Computed values

- Co3In2Te2 in No. 166, AFM stacking of FM (0001) layers: DFT-PBEsol calculated electronic band gap 0.00 eV
- Sr2CuTeO6 in I4/m, +2.4% biaxial strain in the (001) plane, other dimensions held: DFT-r2SCAN calculated electronic band gap 0.59 eV
- HfGe2TiO8 in No. 12, (010) in-plane biaxial strain of -2%: GW (G0W0@PBE) calculated electronic band gap 3.19 eV
- Ga3P2As in Cm, Imm2 order: PBE0@PBE calculated electronic band gap 2.73 eV
- Ga2InAs2Sb in No. 8: PW91 calculated electronic band gap 0.00 eV
- 1T-SnSe2 in P-3m1: DFT-HSE06 calculated electronic band gap 0.96 eV; vs expt.: band gap 1.0 eV (1T layered hexagonal (trigonal), optical absorption)
- In2B2P3Sb in No. 35: DFT-PBE calculated electronic band gap 0.00 eV
- cassiterite (SnO2), (001) in-plane biaxial strain of +0.8%: revTPSS calculated electronic band gap 0.94 eV; vs expt.: unstrained SnO2 (P42/mnm): band gap 3.62 eV (300 K)